Calculated properties

Formula, Symmetry, Case, Functional, V/N [Å³/atom], expt.
Be, P63/mmc, -, PBEsol, 7.8, volume = 8.11 Å³/atom (diffraction)
InGaMgO4, R3m, -, PBE, 12.3, -
Ta4Ru2C3N3, P-62m, -1.5% biaxial strain in the (10-10) plane, PBE, 10.6, -
Ga5AlN6, Cm, -2.4% biaxial strain in the (001) plane, PET-OMAD-S (machine-learned potential), 10.8, -
8H-zinc(II) sulfide, -, +1.6% equibiaxial strain in (0001), PBE, 20.6, "unstrained ZnS (8-layer polytype, P63mc): volume = 19.71 Å³/atom (diffraction)"
LiMoC2, R-3m, -, PET-OMAD-S (machine-learned potential), 10.1, -
Ge2SiC, P-4m2, -2% equibiaxial strain in (001), PBEsol, 16.0, -
AgCuAl2, P4mm, under uniaxial strain of -3% in the [100] direction, EAM (force field), 15.5, -
GaCoO3, Pm-3m, -, PBEsol, 9.7, -
In4PAs3, Pmm2, -1.2% equibiaxial strain in (001), PET-MAD-S 1.6 (machine-learned potential), 27.4, -
AgCdVO4, Pnma, under uniaxial strain of -3.6% in the [001] direction, PBE, 13.8, unstrained AgCdVO4 (Pnma): volume = 13.29 Å³/atom (diffraction)
Bi3SbS6, R3m, -, PBE+D3(BJ), 25.0, -